Calculated properties

formula; symmetry; system; theory; remark; result; experimental value
magnesium zinc cobalt fluoride (MgZn2CoF8); P-1; -; r²SCAN+rVV10; doubtful: it includes the strain energy of another functional's geometry; E_f -2.86 eV/atom; -
cesium uranium gold telluride (CsUAuTe3); Cmcm; (110) facet, 8.4 Å thick layer; r2SCAN meta-GGA; -; CBM depth below vacuum 3.77 eV; -
sodium strontium rhodium fluoride (NaSrRhF6); P312; point defect La_Sr, 25% La-doped; GGA-PBEsol; -; "net magnetic moment of the simulation cell (spin only) 1 Bohr magnetons; largest on-site spin moment 0.351 Bohr magnetons"; -
palladium gold tin antimonide (Pd2AuSnSb); P3m1; point defect Pb_Sn, 1 out of 6; r2SCAN meta-GGA; -; "lattice constant a 4.507 Å; unit cell dimension c 5.681 Å; average bond length at the dopant site (6 nearest neighbors) 2.815 Å; volume change per atom 0.767 %"; -
α-nickel molybdate; C2/m; -; HSE06 hybrid DFT; -; "lattice constant a 9.600 Å; length of lattice vector b 8.787 Å; unit cell dimension c 7.629 Å; angle between the a and c axes of the conventional cell 114.0 degrees"; a = 9.592, b = 8.755, c = 7.655 Å (powder, X-ray diffraction, on the paper's own axes)
Sr5InGa5 intermetallic; P-6m2; point defect V_Ga^0 (4-fold site), calculated in a cell of 33 atoms; DFT-LDA; -; DOS near EF (about ±0.4 eV) 0.561 states/eV per atom; -
niobium tungsten molybdenum sulfide (NbW2MoS8); Imm2; -; GFN1-xTB (tight binding); -; DOS near EF (about ±0.4 eV) 0.395 states/eV per atom; -
scandium gallium aluminum nitride (Sc3Ga3Al2N8); P-4; -; DFT-LDA; -; "calculated widest DOS gap near the Fermi level EF 2.770 eV; calculated energy separation between the highest filled and lowest empty states 2.770 eV"; -